DFT results

Na3PS4 (Pmn21)
functional: HSE
calculated lowest direct band-gap energy E_dir: 4.053 eV
observed: Na3PS4 (P-421c): band gap 4.05 eV (powder, UV-vis diffuse reflectance)

h-boron nitride, -4.5% (0001) biaxial strain, out-of-plane dimension fixed
functional: rev-vdW-DF2
calculated lowest direct band-gap energy E_dir: 3.929 eV
observed: BN (hexagonal (h-BN), P63/mmc): smallest direct gap 6.4 eV (film, 300 K, photocurrent spectroscopy)

orthorhombic Ca₄TeSF₄ (Cmmm, no. 65), +2.4% uniaxial strain parallel to [010]
functional: vdW-DF-cx
calculated lowest direct band-gap energy E_dir: 2.692 eV

In3Se2S (P3m1), at 3 GPa
functional: LDA
calculated lowest direct band-gap energy E_dir: 0.352 eV

monoclinic SrGe₂I₆ (C2/m, no. 12), biaxial ε∥ = +1%, (001) plane
functional: B3LYP
calculated lowest direct band-gap energy E_dir: 3.501 eV

tetragonal Pb₄GeSTe₄ (I4mm, no. 107)
functional: HISS
calculated lowest direct band-gap energy E_dir: 1.099 eV

Sb₄SSeTe₄, 2D slab, uniaxially strained by -2% along a shortest lattice vector
functional: GGA-PBEsol
calculated lowest direct band-gap energy E_dir: 0.817 eV

half-Heusler PtTiGe
functional: AM05
calculated lowest direct band-gap energy E_dir: 1.791 eV

triclinic C₁₆Co₂F₂₄Se₈ (P1̄, no. 2), using the C₁₆Co₂F₂₄S₈ cell parameters
functional: HSE
remark: doubtful: the run may have ended in a false, metastable or unconverged electronic or spin state
calculated lowest direct band-gap energy E_dir: 1.011 eV
largest local spin magnetic moment μ_spin: 0.020 μB

rhombohedral SiCl₃ (R3̄, no. 148), biaxial ε∥ = -0.8%, (0001) plane
functional: HSE06+D3
calculated lowest direct band-gap energy E_dir: 6.584 eV
hole effective mass (harmonic mean over directions): 2.483 m_0
E(ε) − E(0): 0.279 meV/atom
average in-plane stress (σxx + σyy)/2 (tensile > 0): -0.113 GPa

tetragonal In₃KAs₂Se₂ (P4̄m2, no. 115)
functional: PBEsol+D3(BJ)
calculated lowest direct band-gap energy E_dir: 0.240 eV

rhombohedral AlScYLaO₆ (R3, no. 146)
functional: GGA-PBEsol
calculated lowest direct band-gap energy E_dir: 4.511 eV

Cu2ZnSiSe4 (Pmn21), +2% biaxial strain in the (010) plane
functional: HSE
calculated lowest direct band-gap energy E_dir: 1.588 eV
E(ε) − E(0): 6.096 meV/atom
average in-plane stress (σxx + σyy)/2 (tensile > 0): 2.319 GPa
observed: unstrained Cu2ZnSiSe4 (wurtz-stannite, Pmn21): smallest direct gap 2.35 eV (300 K)

monoclinic SnPdTeSe₃ (P2₁, no. 4), -2% uniaxial strain parallel to [010]
functional: rev-vdW-DF2
calculated lowest direct band-gap energy E_dir: 0.478 eV

ScZrTaO6 (P42nm), at 20 GPa
functional: DD-RSH-CAM
calculated lowest direct band-gap energy E_dir: 6.201 eV

Ag2PbSiO4 (I-4), at 8 GPa
functional: HSE
calculated lowest direct band-gap energy E_dir: 2.601 eV

monoclinic PtSnTi₂S₈ (P2/m, no. 10), biaxial ε∥ = +0.5%, (001) plane
functional: HSE06+D3(BJ)
calculated lowest direct band-gap energy E_dir: 1.194 eV

hexagonal ferrous sulfide (P6₃/mmc, no. 194)
functional: HSE
remark: doubtful: a missing or small moment may come from starting with too little spin, or none
calculated lowest direct band-gap energy E_dir: 1.060 eV
observed: FeS (P-62c): band gap 0.1 eV (p-type)

trigonal KCsGe₂P₂ (P3m1, no. 156)
functional: r²SCAN
calculated lowest direct band-gap energy E_dir: 0.852 eV

orthorhombic InAl₂As₃ (Cmc2₁, no. 36), +0.75% uniaxial strain parallel to [001]
functional: GGA-PBEsol
calculated lowest direct band-gap energy E_dir: 1.071 eV

monoclinic Cs₄Te₃Se (Pm, no. 6)
functional: LDA
calculated lowest direct band-gap energy E_dir: 0.987 eV

B4P3As (I-42m), -1% uniaxial strain along [001]
functional: GW (G0W0@HSE06)
calculated lowest direct band-gap energy E_dir: 2.097 eV

tetragonal NbYSe₄ (I4₁/a, no. 88)
functional: evGW0@r2SCAN
calculated lowest direct band-gap energy E_dir: 1.380 eV

tetragonal strontium peroxide (I4/mmm, no. 139)
functional: DD-RSH-CAM
calculated lowest direct band-gap energy E_dir: 6.638 eV

tetragonal titanium orthosilicate (I4̄m2, no. 119)
functional: sX-LDA
calculated lowest direct band-gap energy E_dir: 4.082 eV

monoclinic SnAuP (C2, no. 5)
functional: r²SCAN
remark: doubtful: the gap is so narrow that the bands may be crossed or inverted
calculated lowest direct band-gap energy E_dir: 0.652 eV

LuInCl6 (C2/c)
functional: vdW-DF-cx
calculated lowest direct band-gap energy E_dir: 3.448 eV

PdS2Br6 (P-1), at 4 GPa
functional: HSE
calculated lowest direct band-gap energy E_dir: 1.863 eV

27H-silicon carbide, +1% (0001) biaxial strain, out-of-plane dimension fixed
functional: HSE
calculated lowest direct band-gap energy E_dir: 4.061 eV
average in-plane stress (σxx + σyy)/2 (tensile > 0): 6.151 GPa
observed: unstrained SiC (cubic, F-43m): smallest direct gap 6.0 eV (300 K)

monoclinic PbS₃ (P2₁/m, no. 11), P = 1.5 GPa
functional: QSGW
remark: doubtful
calculated lowest direct band-gap energy E_dir: 0.709 eV
median ħω of optical transitions: 2.685 eV

rhombohedral La₂GeBr₂ (R3̄m, no. 166)
functional: optB88-vdW
calculated lowest direct band-gap energy E_dir: 0.385 eV

triclinic C₇H₃ClN₂O₂ (P1̄, no. 2)
functional: HSE06+D3(BJ)
calculated lowest direct band-gap energy E_dir: 3.848 eV